Fe4Co2PtNi [Amm2], -1.2% [100] uniaxial strain by PET-OMat-S (machine-learned potential) (remark: doubtful: it relaxed to a cell whose proportions differ from the given one's by over 8%) => strain-induced change in total energy -0.434 meV/atom, uniaxial stress (tension positive) 0.963 GPa
Co11ZnO16 [P-4m2] by PBE+U => atomic volume 9.6 Å3/atom
In2GaAlSb4 [Pm] by PET-OMAD-S (machine-learned potential) (remark: without LO-TO splitting) => highest optical phonon frequency at Γ 306 cm^-1
rock-salt TiN [Fm-3m] by DFT (PBEsol) => D(E) averaged from about 0.2 eV below to about 0.2 eV above EF 0.404 states/eV per atom, mean magnitude of the group velocity on the Fermi surface 7.307 10⁵ m/s
ZrSeS [P213] by SevenNet-l3i5 (machine-learned potential) (remark: without LO-TO splitting) => highest optical phonon frequency at Γ 226 cm^-1
NbVC [P3m1], biaxial ε∥ = +3%, (11-20) plane by MACE-MPA-0 (machine-learned potential) => atomic volume 13.0 Å3/atom
Mg3Zn5O8 [Pm], +1% [001] uniaxial strain by HSE06@PBE => computed Eg 3.38 eV
MgZn2O3 [Imm2], biaxial ε∥ = +0.8%, (001) plane by rigid-ion Morse (force field) => atomic volume 11.8 Å3/atom
SiGe [R3m], biaxial ε∥ = +1%, (0001) plane by Tersoff (force field) => strain-induced change in total energy 2.614 meV/atom, direction-averaged in-plane stress σip (positive for tension) 1.940 GPa
rutile SnO2 [P42/mnm] by DFT-LDA (remark: without LO-TO splitting) => highest optical phonon frequency at Γ 755 cm^-1 [lab value: highest zone-centre phonon 779.2 cm⁻¹ (rutile, powder, Raman)]
KNbO3 [P4mm], biaxial ε∥ = -2.4%, (001) plane by DFT (PBE) => atomic volume 15.1 Å3/atom [lab value: unstrained KNbO3 (P4mm): volume 12.98 Å³/atom (diffraction)]
MgO [P42/mnm], -2% [001] uniaxial strain by rigid-ion Morse (force field) => strain-induced change in total energy 1.251 meV/atom, uniaxial stress (tension positive) -1.611 GPa